| compound | space group | system | theory | remark | result | experimental value |
|---|---|---|---|---|---|---|
| triclinic SnZrI5Cl | P1 | - | DFT-PBEsol | - | nearest-neighbor distance averaged over I atoms 2.863 Å | - |
| monoclinic Cs2RbK3At6 | Cm | - | N12 | - | V/N 54.5 Å³/atom | - |
| CdZnTe2 | R3m | +2.25% shear strain between [1-100] and [0001] | DD-r2SCANH | - | calculated band gap 1.75 eV | - |
| orthorhombic TiCoCuAl | Pmmm | - | PET-OMat-S (machine-learned potential) | - | V/N 13.1 Å³/atom | - |
| monoclinic N2S3O2 | C2/c | at p = 6 GPa | r2SCAN+D3(BJ) | - | V/N 13.5 Å³/atom | - |
| tetragonal Ag2CuSbTe4 | I-42m | - | DFT-r2SCAN | - | V/N 31.3 Å³/atom | - |
| tetragonal Li2TlNO4 | I-42m | - | DFT-PBEsol | - | static k value 16.4 | - |
| tetragonal MoPt2Cu | P4/mmm | - | DFT-PBEsol | without LO-TO splitting | highest-frequency Γ mode without LO–TO splitting 243 cm-1 | - |
| tetragonal Sr3Sc2Au2O5Se2 | I4/mmm | - | r2SCAN+D3(BJ) | - | V/N 16.8 Å³/atom | - |
| ScLu3Zr2 | P-62m | - | SevenNet-l3i5 (machine-learned potential) | - | incompressibility 65 GPa | - |
| A-type Y2O3 | P-3m1 | - | DFT-PBEsol | without LO-TO splitting | highest-frequency Γ mode without LO–TO splitting 504 cm-1 | Y2O3 (Ia-3): highest zone-centre phonon = 592 cm⁻¹ (powder, Raman) |
| tetragonal ordered Cs0.5K0.5LiSe | P4mm | - | DFT-r2SCAN | - | calculated band gap 2.77 eV | - |
| tetragonal Zr3Au | P4/mmm | - | DFT (LDA) | - | V/N 20.2 Å³/atom | Zr3Au (Pm-3n): volume = 20.64 Å³/atom (diffraction) |
| VNIF3 | P-1 | - | rVV10 | without LO-TO splitting | highest-frequency Γ mode without LO–TO splitting 1037 cm-1 | - |
| SrCaPd2O6 | Amm2 | - | DFT-HSE06 | - | lowest ω_opt(Γ) (< 0 if imaginary) 124.0 cm-1 | - |
| trigonal ordered Cs0.5Li2.5Bi | P3m1 | - | DFT-r2SCAN | - | V/N 28.9 Å³/atom | - |
| monoclinic CsH2As | C2 | - | PET-MAD-S 1.6+D3(BJ) (machine-learned potential) | - | modulus of rigidity (Hill average) 15.23 GPa; polycrystalline Young's modulus (Hill) 32.76 GPa; Poisson's ratio (Voigt–Reuss–Hill average) 0.075; longitudinal acoustic velocity (polycrystalline average) 2.954 km s⁻¹; aggregate shear-wave velocity V_S 2.002 km s⁻¹; Debye temperature from elastic constants 228.9 K | - |
| tetragonal Li4CaN2 | I4_1/amd | - | vdW-DF2 | - | calculated band gap 1.49 eV | - |
| rhombohedral Sn2AsSe | R-3m | - | DFT-PBEsol | - | electrical resistivity at 300 K 37.0 μΩ cm | - |
| orthorhombic ordered Sn0.25Ge0.5Si0.25O2 | Cmmm | - | TM | - | hole effective mass m_h* harmonically averaged over directions 1.395 mₑ | - |
| cubic Ti3AlCo4 | Im-3m | - | PET-OMat-S (machine-learned potential) | - | formation enthalpy -0.48 eV atom⁻¹ | - |
| cubic HfIrSn | F-43m | - | DFT-PBEsol | without LO-TO splitting | highest-frequency Γ mode without LO–TO splitting 158 cm-1 | - |
| LaLuCu2O2Se2 | P4mm | +2% biaxial strain in the (100) plane, other dimensions held | DFT-r2SCAN | - | calculated lowest direct band-gap energy E_dir 1.254 eV | - |
| orthorhombic ZnSc2In | Pmmm | - | MACE-MPA-0 (machine-learned potential) | - | formation enthalpy -0.42 eV atom⁻¹ | - |
| tetragonal YSi2NbO8 | I-4m2 | - | DFT-PBEsol | - | incompressibility 208 GPa | - |
| Ti3Pt3PbSi2 | Imm2 | - | PET-OMat-S (machine-learned potential) | - | V/N 18.4 Å³/atom | - |
| tetragonal Ca2Li2SeTeF2 | P4mm | - | DFT-PBEsol | doubtful | hole effective mass m_h* harmonically averaged over directions 0.602 mₑ | - |
| CdZn2Se3 | Imm2 | at 4 GPa | HISS | - | calculated lowest direct band-gap energy E_dir 2.604 eV | - |
| tetragonal BeGaAlSe4 | I-4 | (001) plane strained biaxially by +1.6%, remaining dimensions unchanged | DFT (LDA) | - | calculated band gap 1.46 eV | - |
| monoclinic Sb2S2Te | Cm | - | HSE06+D3(BJ) | - | V/N 25.2 Å³/atom | - |
| BaSr3Pd | Pm-3m | - | DFT-PBEsol | - | density of electronic states g(E) within roughly 0.2 eV on either side of the Fermi level 0.802 states/eV per atom; modulus of rigidity (Hill average) 11.21 GPa; polycrystalline Young's modulus (Hill) 28.42 GPa; c11 38.67 GPa; c12 11.20 GPa; c44 9.79 GPa | - |
| Ca2Pt5AuAl4 | Cmmm | +0.75% uniaxial strain along [001] | WC | - | strain energy 0.713 meV atom⁻¹; uniaxial stress (tension positive) 1.596 GPa | - |